First-principles data

In experiments on ThV2O6(SeO3) (Pbcm), the volume is 13.62 Å³/atom (100 K, diffraction). r2SCAN gives ThV2O6(SeO3) [Pbcm] a V/N of 13.7 Å³/atom.
r2SCAN gives Pd3Bi4 [C2/m, No. 12] a V/N of 23.7 Å³/atom.
r2SCAN predicts that ZrTi3Cu2 [P4mm] has a V/N of 16.2 Å³/atom.
r2SCAN+rVV10 predicts that Cs2TaBr2Cl4 [I4/mmm, No. 139] has a V/N of 31.2 Å³/atom.
r2SCAN predicts that TaRuRhCu [F-43m, No. 216] has a V/N of 14.2 Å³/atom.
r2SCAN+U predicts that Sr5Ca3MnFe7O24 [Cm] has a V/N of 11.1 Å³/atom.
r2SCAN gives Ta4CN3 [Pm-3m, No. 221] a V/N of 10.7 Å³/atom.
r2SCAN predicts that VMn2Fe5 [I4/mmm, No. 139] has a V/N of 12.3 Å³/atom.
r2SCAN gives CsPa2F11 [Ibam] a V/N of 23.5 Å³/atom.
r2SCAN gives Hf2Zn2Ga [Cmmm, No. 65] a V/N of 17.0 Å³/atom.
r2SCAN predicts that Ba2CuAu [Pmc21, No. 26] has a V/N of 32.9 Å³/atom.
r2SCAN gives Mg2Ni3As [P63/mmc, No. 194] a V/N of 13.4 Å³/atom.
r2SCAN+rVV10 gives Fr2Se3 [Cmc21, No. 36] a V/N of 38.8 Å³/atom.
r2SCAN+rVV10 predicts that Cs6Au3I2Br [C2/m, No. 12] has a V/N of 49.4 Å³/atom.
r2SCAN+rVV10 predicts that C8H12O8Si [P-421c, No. 114] has a V/N of 9.5 Å³/atom.
r2SCAN predicts that MnGaCr4S8 [F-43m, No. 216] has a V/N of 18.2 Å³/atom.
r2SCAN+rVV10 gives MgMn3Se4 [Pmn21] a V/N of 25.1 Å³/atom.
r2SCAN gives ordered Ba0.25Sr0.25Ca0.5Au [R-3m, No. 166] a V/N of 28.3 Å³/atom.
r2SCAN+rVV10 predicts that CsAu2PS4 [I222, No. 23] has a V/N of 26.8 Å³/atom.
r2SCAN predicts that VSnSb [Fmmm, No. 69] has a V/N of 20.8 Å³/atom.
r2SCAN predicts that MgNiRhSb [F-43m, No. 216] has a V/N of 15.1 Å³/atom.
r2SCAN gives TiCo6Sn6 [P6/mmm, No. 191] a V/N of 16.0 Å³/atom.
r2SCAN gives GdCo5P3 [Pnma] a V/N of 12.2 Å³/atom.
r2SCAN predicts that Ba6Si2O [P21/c, No. 14] has a V/N of 37.7 Å³/atom.
r2SCAN predicts that ZrCuAu2Zn2 [P-3m1] has a V/N of 16.4 Å³/atom.
r2SCAN gives LiCuF5 [C2/c] a V/N of 12.2 Å³/atom.
r2SCAN predicts that La3BC3 [Cmcm, No. 63] has a V/N of 18.5 Å³/atom.
r2SCAN gives BaAu11Sn [C2/m, No. 12] a V/N of 20.3 Å³/atom.
r2SCAN predicts that Na2TlHgF8 [P-1] has a V/N of 13.4 Å³/atom.
r2SCAN gives Zr4AgAu [P4/mmm] a V/N of 21.2 Å³/atom.
r2SCAN predicts that Ca2MnRh3Ge4 [P-4m2, No. 115] has a V/N of 18.1 Å³/atom.
When Bi5O7I (Ibca) is measured, the volume is 19.24 Å³/atom (diffraction). r2SCAN+rVV10 gives orthorhombic Bi5O7I a V/N of 19.1 Å³/atom.